Calculated properties

Within PBEsol, galena (lead monosulfide) (uniaxial [111] strain of +3.6%) is found to have a volume of 25.9 Å3/atom. Measurements on unstrained PbS (Fm-3m) find a volume of 25.98 Å³/atom (200 K, diffraction).